Calculated properties

DFT (LDA) predicts that Ba2Cu2CoO2S2 in I4/mmm (at 9 GPa) has a DOS near EF (about ±0.2 eV) of 0.376 states/eV per atom, a spin polarisation in the vicinity of the Fermi level of -51.04 % and a largest atomic spin magnetic moment of 1.429 μB. In the lab, Ba2Cu2CoO2S2 (I4/mmm) at ambient pressure shows an ordered moment of 4.5 μB (for Co, 5 K, powder neutron diffraction). SCAN gives SiGe7 in P-4m2 (-2% uniaxial strain along [110]) a computed bandgap energy of 0.2 eV. DFT (r2SCAN) gives RbC2O2 in C2/m (remark: doubtful: it relaxed to a cell whose proportions differ from the given one's by over 8%) a static dielectric constant of 5. hybrid DFT (HSE06) gives Na2AgF3 in No. 71 a computed Eg^dir of 4.176 eV. MEAM (force field) gives Si3C2 in No. 8 ((001) plane strained biaxially by +0.8%) (remark: doubtful: it relaxed to a cell whose proportions differ from the given one's by over 8%; without LO-TO splitting) a highest phonon wavenumber at q = 0 (without LO–TO splitting) of 1244 cm^-1. hybrid DFT (HSE06) predicts that KRbMg3GeP4 in No. 3 has a lowest zone-center optical phonon frequency (negative if imaginary) of 48.71 cm^-1. DFT (PBEsol) gives MgFePt2 in No. 123 (remark: doubtful: it relaxed to a cell whose proportions differ from the given one's by over 8%) a net spin moment of 0.9 Bohr magnetons per atom. TM predicts that ScZrNi2 in Fm-3m (on the lattice of ScZrRu2) has a computed bandgap energy of 0.0 eV. DFT (PBEsol) gives MnSi in No. 221 a single-crystal elastic constant C44 of 140.5 GPa, a Voigt-Reuss-Hill Poisson ratio ν_VRH of 0.290, a speed of sound (longitudinal, polycrystalline) of 7.933 km s⁻¹, a transverse acoustic velocity vT in polycrystalline form of 4.313 km s⁻¹ and a Debye temperature from elastic constants of 652.3 K. As measured, MnSi (phase not stated) has a Debye temperature of 660 K (from elastic constants, calculated from measured elastic constants). DFT (r2SCAN) predicts that MgB2Se2S2 in No. 8 has a mean atomic volume of 19 Å³/atom. DFT (LDA) gives IrSi in No. 129 a DOS near EF (about ±0.2 eV) of 0.651 states/eV per atom. QSGW predicts that wurtzite BP (ε = -3.6% along [0001], all other strain components zero) has a computed bandgap energy of 1.9 eV. In experiments on unstrained BP (adamantine, F-43m), the band gap is 2.0 eV (300 K). DFT (r2SCAN) gives Rh2O3(II)-type Ga2O3 ((100) plane strained biaxially by +1%) a static dielectric constant of 16. Experimentally, unstrained Ga2O3 (C2/m) has a static permittivity of 10 (approximate). DFT (r2SCAN) predicts that Nb2GaC in No. 166 has an E_form of -0.5 eV per atom. hybrid DFT (HSE06) gives Ir2CuAl in No. 225 (remark: without LO-TO splitting) a highest phonon wavenumber at q = 0 (without LO–TO splitting) of 324 cm^-1. hybrid DFT (HSE06) predicts that TiHfGa6 in No. 123 has a mean atomic volume of 16 Å³/atom. hybrid DFT (HSE06) predicts that 1T-PdSe2 (pressurized to 20 GPa) has a lowest zone-center optical phonon frequency (negative if imaginary) of 113.6 cm^-1. hybrid DFT (HSE06) predicts that Hf2CrN in No. 166 has a DOS near EF (about ±0.2 eV) of 0.325 states/eV per atom, a spin polarisation in the vicinity of the Fermi level of 0.86 % and a largest atomic spin magnetic moment of 4.211 μB. DFT (PBEsol) predicts that BaZnGa2Mg in No. 119 (same cell size and shape as BaZnGa2Al) has an intrinsic resistivity at 300 K of 19 μΩ cm. TASK predicts that CaZnO2 in Cmcm has a conduction-band effective mass of 0.43 mₑ. SevenNet-0 (machine-learned potential) gives Ta3NbCo4Ge4 in No. 215 a bulk modulus B of 148 GPa. DFT (PBEsol) predicts that Ga2Al2PSb3 in No. 25 has a bulk modulus B of 59 GPa. rigid-ion Morse (force field) predicts that ZrSnO4 in No. 109 has an enthalpy of mixing ΔH_mix from the P42/mnm end members SnO2 and ZrO2 of 3.645 meV atom⁻¹. DFT (PBEsol) gives W5Ti3 in No. 6 a lowest zone-center optical phonon frequency (negative if imaginary) of 78.26 cm^-1, a λep of 0.659 and an electronic MFP λe (T = 300 K) of 1.703 nm.